At the HSEsol level, La2Ga2In2O (space group I4/mmm) shows a computed bandgap of 0.00 eV.
At the PBEsol level, VHfSb (space group I4/mmm) (biaxially strained by +1% in the (110) plane) shows a mean density of states in a window of roughly ±0.2 eV centred on E<sub>F</sub> of 0.570 states/eV per atom, a strain energy E<sub>s</sub> of 4.068 meV/atom and a mean biaxial stress (tension positive) of 3.357 GPa.
At the PBEsol level, SnBi<sub>2</sub>CaO<sub>6</sub> (space group P-6m2) shows a computed bandgap of 0.89 eV.
According to WC, MoCs<sub>3</sub>O<sub>3</sub>H<sub>3</sub> (space group R3) has a computed minimum direct band gap of 2.858 eV.
At the PBEsol level, MgGeO<sub>3</sub> (space group R3) (biaxially strained by -1.2% in the (0001) plane) shows an average electron effective mass of 0.32 mₑ.
According to rev-vdW-DF2, Mg<sub>2</sub>PbCuO<sub>4</sub> (space group Pmm2) has a ΔH<sub>f</sub> of -1.64 eV/atom.
At the EAM (force field) level, Cu<sub>3</sub>CoTi<sub>4</sub> (space group I4mm) (biaxially strained by -0.8% in the (001) plane) shows an average volume per atom of 14.6 Å³ per atom.
At the rSCAN level, MnP-type WP (space group Pnma) shows a mean density of states in a window of roughly ±0.2 eV centred on E<sub>F</sub> of 0.401 states/eV per atom.
At the PBEsol level, AlGaZnS<sub>4</sub> (space group I-4) (under 1 GPa) shows a hole conductivity effective mass (directional harmonic mean) of 0.487 mₑ.
According to LDA, Pd<sub>6</sub>RhV (space group P4/mmm) has a mean density of states in a window of roughly ±0.4 eV centred on E<sub>F</sub> of 1.378 states/eV per atom and a maximum site-projected spin moment of 0.375 μB.
According to PBEsol, lithium niobate-type TiMgO<sub>3</sub> (+1.5% uniaxial deformation along [1-100]) has a computed minimum direct band gap of 3.611 eV. Measurements on unstrained TiMgO3 (R-3) find a band gap of 3.7 eV (298 K).
At the PET-MAD-S 1.6 (machine-learned potential) level, Al<sub>8</sub>Ta<sub>2</sub>W (space group C2/m) shows a ΔH<sub>f</sub> of -0.26 eV/atom.
According to rSCAN, AuCs (space group Pm-3m) has an average electron effective mass of 0.26 mₑ.
At the LDA (VWN) level, MnSe (space group P-3m1) (+2% equibiaxial strain in (0001), other strain components zero) shows a computed bandgap of 0.53 eV. In experiments on unstrained MnSe (NaCl type, Fm-3m), the band gap is 2.5 eV.
According to HSE06, CdSiN<sub>2</sub> (space group I-42d) has an average electron effective mass of 0.33 mₑ.
At the r2SCAN level, Pb<sub>3</sub>Si<sub>3</sub>C<sub>8</sub> (space group R3m) shows a ΔH<sub>f</sub> of 1.05 eV/atom.
According to r2SCAN, La4NbAs2Te (space group P2/m) (on the lattice of La4SbAs2Te) has an average distance from each atom to its closest neighbor of 3.058 Å and a ⟨d<sub>NN</sub>⟩ (Nb site, 6-fold coordination) of 3.161 Å.
According to r2SCAN, In<sub>4</sub>GaAs<sub>4</sub>Bi (space group R3m) has a ΔH<sub>f</sub> of -0.31 eV/atom.
According to HSE06, Au3Cu (space group Imm2) (remark: doubtful: it includes the strain energy of another functional's geometry) has an energy relative to the Pmmn phase of 28.40 meV/atom.
According to r2SCAN, UAs<sub>2</sub>O<sub>6</sub> (space group P-3m1) has a hole conductivity effective mass (directional harmonic mean) of 1.788 mₑ.
At the r2SCAN level, ZnIr<sub>2</sub>YLa (space group Pmmn) (under 1.5 GPa) shows an average volume per atom of 20.7 Å³ per atom.
At the HSE06 level, Mn3Sn (space group Pm-3n) (remark: not the ground state) shows a mean density of states in a window of roughly ±0.2 eV centred on E<sub>F</sub> of 0.401 states/eV per atom, a degree of spin polarisation around E<sub>F</sub> of -13.21 % and a maximum site-projected spin moment of 4.091 μB. When Mn3Sn (P63/mmc) is measured, the ordered moment is 2.54 μB (single crystal, for Mn, single-crystal neutron diffraction at 300 K).
At the LDA level, Al<sub>2</sub>NiCo<sub>2</sub>Ru (space group P3m1) (under 2.5 GPa) (remark: doubtful) shows an average volume per atom of 11.2 Å³ per atom.
At the AM05 level, SnAu<sub>2</sub>P<sub>2</sub> (space group P-3m1) shows a mean density of states in a window of roughly ±0.2 eV centred on E<sub>F</sub> of 0.462 states/eV per atom.